| compound | symmetry | system | measured | theory | remark | result |
|---|---|---|---|---|---|---|
| GdGa3O6 | R3 | - | - | r2SCAN | - | m_e* 0.29 m₀ |
| Y3InS6 | R3 | - | - | PBEsol | - | E_form -1.71 eV/atom |
| ordered HgS0.5Se0.5 | P-4m2 | - | - | WC | - | E_form -0.21 eV/atom |
| La2PSb | P4/mmm | - | - | r2SCAN | - | lowest ω_opt(Γ) (< 0 if imaginary) 61.62 cm-1 |
| ordered Si0.5Ge1.5N2O | P1 | - | - | HSE06 | doubtful: it includes the strain energy of another functional's geometry | energy of mixing ΔE_mix (reference states: Si2N2O and Ge2N2O, both in space group Cmc21) 1.560 meV/atom |
| ScNbO4 | C2/m | - | ScNbO4 (P2/c): optical gap 4.8 eV (from a fit with excitons, not a Tauc plot, at room temperature, by diffuse reflectance, on a powder) | HSE06 | - | calculated E_g (direct) 5.406 eV |
| CrFeCoPb | F-43m | - | - | LDA | - | net spin moment 0.76 μB/atom |
| CsTlO2 | R-3m | - | - | M05 | - | calculated E_g (direct) 3.492 eV |
| Ti6InBi | Pm-3 | - | - | PBEsol | - | Hill-averaged Poisson ratio 0.376; longitudinal sound speed in the polycrystalline material 4.729 km s⁻¹; shear sound speed (polycrystalline) 2.105 km s⁻¹; Debye temperature Θ_D from the average sound velocity 271.4 K |
| Hf4CB3 | P4/mmm | - | - | HISS | - | density of states N(E) averaged over approximately E_F ± 0.2 eV 0.291 states/eV per atom |
| thortveitite (Sc2Si2O7) | - | - | - | vdW-DF-C09 | doubtful: it includes the strain energy of another functional's geometry | E_form -3.34 eV/atom |
| ordered Sc2Se0.5S2.5 | Pm | - | - | LDA | doubtful: it includes the strain energy of another functional's geometry | E_form -1.97 eV/atom |
| Cs2AgAuTiS4 | C222 | under 1 GPa pressure | - | PBEsol | - | volume 25.6 Å³/atom |
| Ge3SeTe2 | P3m1 | biaxially strained by +2.4% in the (0001) plane, cell otherwise fixed | - | HSE06 | - | average nearest-neighbor distance ⟨d_NN⟩ 2.789 Å; shortest Se–X distance (X in the first shell) 2.709 Å; longest center-to-vertex distance in the Se coordination polyhedron 3.212 Å |
| TiTaSb | I4/mmm | +3.6% shear strain between [001] and [110] | - | r2SCAN | - | calculated band-gap energy 0.00 eV |
| TaCoCu4 | F-43m | fixed TaIrCu4 cell | - | PBEsol | without LO-TO splitting | highest-frequency Γ mode without LO–TO splitting 402 cm-1 |